Simulation summary

1. rhombohedral GeI2 (germanium(II) iodide) (space group No. 166): r²SCAN+rVV10 atomic volume 35.7 Å³/atom; vs experiment: GeI2 (P-6m2): volume 32.94 Å³/atom (diffraction)
2. trigonal Mg3Mn3Se4Te2 (space group No. 156), +1% biaxial strain in the (0001) plane: HSE06 hybrid DFT (remark: not the ground state) atomic volume 28.8 Å³/atom